DFT results

formula & symmetry & functional & remark & result & experiment \\
\hline
K2CuZnAlTe4 & I222 & HSE06 & - & calculated direct gap E$_{g}$^dir 2.58 eV & - \\
orthorhombic LiCu$_{2}$PS$_{4}$ & Pnma & HSE06+D3 & - & calculated direct gap E$_{g}$^dir 2.84 eV; crystal density 3.44 g/cm^3; decomposition energy (negative if stable) 40 meV atom⁻¹ & - \\
PaON & Pnma & HSE06 & - & calculated direct gap E$_{g}$^dir 3.38 eV & - \\
monoclinic PtBr$_{2}$F$_{2}$ & P2$_{1}$/c & HSE06 & - & calculated direct gap E$_{g}$^dir 2.77 eV; calculated E$_{g}$ (with SOC) 2.48 eV & - \\
trigonal LiY$_{6}$Al$_{3}$Se$_{14}$ & P3 & HSE06 & - & calculated direct gap E$_{g}$^dir 2.90 eV; calculated E$_{g}$ (with SOC) 2.54 eV & - \\
hexagonal CaCuP & P6$_{3}$/mmc & HSE06 & - & calculated direct gap E$_{g}$^dir 1.37 eV & - \\
orthorhombic NiGe$_{2}$O$_{6}$ & Pnma & HSE06 & - & calculated direct gap E$_{g}$^dir 2.58 eV; calculated E$_{g}$ (with SOC) 2.16 eV & - \\
tetragonal BaMn$_{2}$Sb$_{2}$ & I4/mmm & HSE06 & - & calculated direct gap E$_{g}$^dir 1.08 eV & band gap = 0.41 eV (tetragonal ThCr2Si2-type, four-probe electrical resistivity) \\
zinc thorium selenide (ZnThSe3) & Cmcm & HSE06 & - & calculated direct gap E$_{g}$^dir 1.50 eV; calculated E$_{g}$ (with SOC) 1.39 eV & - \\
Ca2ZrO3 & P63/mmc & HSE06 & - & calculated direct gap E$_{g}$^dir 1.23 eV; calculated E$_{g}$ (with SOC) 1.14 eV & - \\
CsSmS2 & P63/mmc & r2SCAN+rVV10 & 4f levels left out & calculated direct gap E$_{g}$^dir 2.93 eV & - \\
rhombohedral SrCa(CO$_{3}$)$_{2}$ & R$\bar{3}$ & HSE06 & - & calculated direct gap E$_{g}$^dir 7.11 eV & - \\
triclinic CsSeS$_{3}$ & P1 & HSE06 & - & calculated direct gap E$_{g}$^dir 2.33 eV & - \\
tetragonal indium antimonate & P4/m & HSE06 & - & calculated direct gap E$_{g}$^dir 3.25 eV & - \\
tetragonal Na$_{2}$ZnGeO$_{4}$ & I$\bar{4}$ & HSE06 & - & calculated direct gap E$_{g}$^dir 4.50 eV; crystal density 3.89 g/cm^3; decomposition energy (negative if stable) 12 meV atom⁻¹ & - \\
chalcopyrite MgSnSb$_{2}$ & - & HSE06+D3 & - & calculated direct gap E$_{g}$^dir 1.25 eV; crystal density 4.88 g/cm^3; decomposition energy (negative if stable) 83 meV atom⁻¹ & - \\